Simulation summary

According to r2SCAN+U, monoclinic Ac<sub>3</sub>Fe<sub>4</sub>LaO<sub>12</sub> [Pm] has a largest atom-resolved magnetic moment of 3.92 μ_B, a net magnetization of 0.00 T and an energy by which FM order is favored over the best competing order of -261 meV per magnetic atom.
At the r2SCAN meta-GGA level, hexagonal AlMgTi<sub>6</sub> [P-6m2] shows a largest atom-resolved magnetic moment of 0.58 μ_B, a net magnetization of 0.01 T and a modulus of the electron spin polarization P(E<sub>F</sub>) of 1 %.
At the r2SCAN meta-GGA level, orthorhombic Cm<sub>3</sub>NiPd<sub>2</sub> [Cmcm] shows a largest atom-resolved magnetic moment of 6.86 μ_B, a net magnetization of 0.00 T, a modulus of the electron spin polarization P(E<sub>F</sub>) of 0.0 % and an energy by which FM order is favored over the best competing order of -21 meV per magnetic atom.
According to r2SCAN meta-GGA, cubic FeH<sub>3</sub> [Pm-3m] has a largest atom-resolved magnetic moment of 2.05 μ_B, a net magnetization of 0.00 T, a modulus of the electron spin polarization P(E<sub>F</sub>) of 0.0 % and an energy by which FM order is favored over the best competing order of -37 meV per magnetic atom.
At the DFT (PBE) level, L10-ordered GaMn shows a largest atom-resolved magnetic moment of 2.54 μ_B, a net magnetization of 1.09 T, a modulus of the electron spin polarization P(E<sub>F</sub>) of 27 % and an energy by which FM order is favored over the best competing order of 52 meV per magnetic atom. When GaMn (L1_0, P4/mmm) is measured, the saturation magnetisation is 0.78 T.
According to r2SCAN meta-GGA, trigonal AgF<sub>6</sub>Ni<sub>3</sub>O<sub>2</sub> [P-3m1] (remark: the magnetic order is undecided) has a largest atom-resolved magnetic moment of 1.05 μ_B, a net magnetization of 0.08 T, a modulus of the electron spin polarization P(E<sub>F</sub>) of 47 % and an energy by which FM order is favored over the best competing order of -4 meV per magnetic atom.
At the r2SCAN meta-GGA level, tetragonal Cu<sub>2</sub>Li<sub>10</sub>O<sub>7</sub> [I-4m2] shows a largest atom-resolved magnetic moment of 0.60 μ_B, a net magnetization of 0.00 T and an energy by which FM order is favored over the best competing order of -10.8 meV per magnetic atom.
According to r2SCAN meta-GGA, monoclinic Mn<sub>3</sub>O<sub>6</sub>Te [P2<sub>1</sub>/c] has a largest atom-resolved magnetic moment of 4.14 μ_B, a net magnetization of 0.00 T and an energy by which FM order is favored over the best competing order of -42 meV per magnetic atom.
At the r2SCAN meta-GGA level, rhombohedral Co<sub>3</sub>Li<sub>2</sub>O<sub>8</sub>Y [R-3m] (remark: the magnetic order is undecided) shows a largest atom-resolved magnetic moment of 0.52 μ_B, a net magnetization of 0.16 T, a modulus of the electron spin polarization P(E<sub>F</sub>) of 100 % and an energy by which FM order is favored over the best competing order of 0.0 meV per magnetic atom.
At the r2SCAN meta-GGA level, orthorhombic FeLiPt<sub>2</sub> [Cmmm] shows a largest atom-resolved magnetic moment of 3.36 μ_B, a net magnetization of 0.00 T, a modulus of the electron spin polarization P(E<sub>F</sub>) of 0.0 % and an energy by which FM order is favored over the best competing order of -161 meV per magnetic atom.
At the DFT (PBE) level, MnBe [Pm-3m] shows a largest atom-resolved magnetic moment of 2.35 μ_B, a net magnetization of 1.44 T, a modulus of the electron spin polarization P(E<sub>F</sub>) of 47 % and an energy by which FM order is favored over the best competing order of 71 meV per magnetic atom.
At the r2SCAN+rVV10 level, tetragonal As<sub>4</sub>K<sub>4</sub>Mn<sub>2</sub>Si [I-42m] shows a largest atom-resolved magnetic moment of 4.16 μ_B, a net magnetization of 0.00 T and an energy by which FM order is favored over the best competing order of -84 meV per magnetic atom.
According to DFT (PBE), rhombohedral CoCrF<sub>6</sub>Na [R3] has a largest atom-resolved magnetic moment of 2.54 μ_B, a net magnetization of 0.00 T and an energy by which FM order is favored over the best competing order of -3.5 meV per magnetic atom.
At the r2SCAN meta-GGA level, monoclinic ClMnO<sub>2</sub>Sb [P2<sub>1</sub>/c] shows a largest atom-resolved magnetic moment of 4.04 μ_B, a net magnetization of 0.00 T and an energy by which FM order is favored over the best competing order of -19 meV per magnetic atom.
According to r2SCAN meta-GGA, orthorhombic AsCr<sub>2</sub>O<sub>6</sub>Sb [Pmc2<sub>1</sub>] has a largest atom-resolved magnetic moment of 2.42 μ_B, a net magnetization of 0.00 T and an energy by which FM order is favored over the best competing order of -6 meV per magnetic atom.
According to r2SCAN meta-GGA, hexagonal FeLu<sub>6</sub>Sb<sub>2</sub> [P-62m] has a largest atom-resolved magnetic moment of 2.41 μ_B, a net magnetization of 0.05 T, a modulus of the electron spin polarization P(E<sub>F</sub>) of 58 % and an energy by which FM order is favored over the best competing order of 26 meV per magnetic atom.
At the r2SCAN+U level, monoclinic F<sub>5</sub>Na<sub>2</sub>Ni [C2/c] shows a largest atom-resolved magnetic moment of 0.91 μ_B, a net magnetization of 0.00 T and an energy by which FM order is favored over the best competing order of -25 meV per magnetic atom.
According to r2SCAN+rVV10, Np2Se3S [Pmma] has a largest atom-resolved magnetic moment of 3.53 μ_B and a modulus of the electron spin polarization P(E<sub>F</sub>) of 89 %.
At the r2SCAN+U level, rhombohedral Co<sub>2</sub>Cs<sub>2</sub>O<sub>5</sub> [R32] shows a largest atom-resolved magnetic moment of 2.79 μ_B and a net magnetization of 0.00 T.
According to r2SCAN meta-GGA, VOs [Pm-3m] has a largest atom-resolved magnetic moment of 0.82 μ_B, a net magnetization of 0.31 T, a modulus of the electron spin polarization P(E<sub>F</sub>) of 65 % and an energy by which FM order is favored over the best competing order of 46 meV per magnetic atom.
At the r2SCAN+U+rVV10 level, tetragonal BF<sub>5</sub>Mn [I-4] shows a largest atom-resolved magnetic moment of 4.13 μ_B, a net magnetization of 0.00 T and an energy by which FM order is favored over the best competing order of -10.5 meV per magnetic atom.
At the r2SCAN meta-GGA level, MnZnGe2As4 [Pmc21] shows a largest atom-resolved magnetic moment of 4.02 μ_B, a net magnetization of 0.00 T and an energy by which FM order is favored over the best competing order of -141.6 meV per magnetic atom.
According to r2SCAN meta-GGA, tetragonal NaNi<sub>2</sub>S<sub>4</sub>V [P-42m] (remark: the magnetic order is undecided) has a largest atom-resolved magnetic moment of 0.79 μ_B, a net magnetization of 0.00 T and a modulus of the electron spin polarization P(E<sub>F</sub>) of 0.0 %.
According to r2SCAN meta-GGA, BaCoO3 [R-3m] has a largest atom-resolved magnetic moment of 0.72 μ_B, a net magnetization of 0.19 T, a modulus of the electron spin polarization P(E<sub>F</sub>) of 100 % and an energy by which FM order is favored over the best competing order of 7 meV per magnetic atom. Measurements on BaCoO3 (P63/mmc) find an ordered moment of 0.53 μB (for Co, by neutron diffraction, on a powder).
According to r2SCAN meta-GGA, rhombohedral LiNbNi<sub>2</sub>O<sub>6</sub> [R3] has a largest atom-resolved magnetic moment of 1.60 μ_B, a net magnetization of 0.00 T and an energy by which FM order is favored over the best competing order of -4 meV per magnetic atom.
At the r2SCAN+U level, trigonal MnO<sub>6</sub>TiU [P312] shows a largest atom-resolved magnetic moment of 4.04 μ_B, a net magnetization of 0.54 T and an energy by which FM order is favored over the best competing order of 15 meV per magnetic atom.
According to r2SCAN meta-GGA, U2BN2 [Cmcm] has a largest atom-resolved magnetic moment of 1.37 μ_B and a modulus of the electron spin polarization P(E<sub>F</sub>) of 0.0 %.
At the r2SCAN meta-GGA level, ErCoB4 [Pbam] (remark: 4f moments left out; the magnetic order is undecided) shows a largest atom-resolved magnetic moment of 0.33 μ_B, a net magnetization of 0.00 T, a modulus of the electron spin polarization P(E<sub>F</sub>) of 0.0 % and an energy by which FM order is favored over the best competing order of 0.0 meV per magnetic atom.
According to r2SCAN+U, elpasolite CoF<sub>6</sub>NaRb<sub>2</sub> has a largest atom-resolved magnetic moment of 3.16 μ_B, a net magnetization of 0.00 T and an energy by which FM order is favored over the best competing order of -1 meV per magnetic atom.
According to r2SCAN meta-GGA, FeS [Pnnm] has a largest atom-resolved magnetic moment of 3.09 μ_B, a net magnetization of 0.00 T, a modulus of the electron spin polarization P(E<sub>F</sub>) of 0.0 % and an energy by which FM order is favored over the best competing order of -199 meV per magnetic atom. In the lab, FeS (hexagonal) shows an ordered moment of 4 μB (for Fe, neutron diffraction).
At the r2SCAN meta-GGA level, tetragonal BaFMnP [P4/nmm] shows a largest atom-resolved magnetic moment of 3.85 μ_B, a net magnetization of 0.00 T and an energy by which FM order is favored over the best competing order of -499 meV per magnetic atom.
According to r2SCAN+U, Li5Fe3Si2O10 [P-1] has a largest atom-resolved magnetic moment of 3.93 μ_B, a net magnetization of 0.00 T and an energy by which FM order is favored over the best competing order of -80.2 meV per magnetic atom.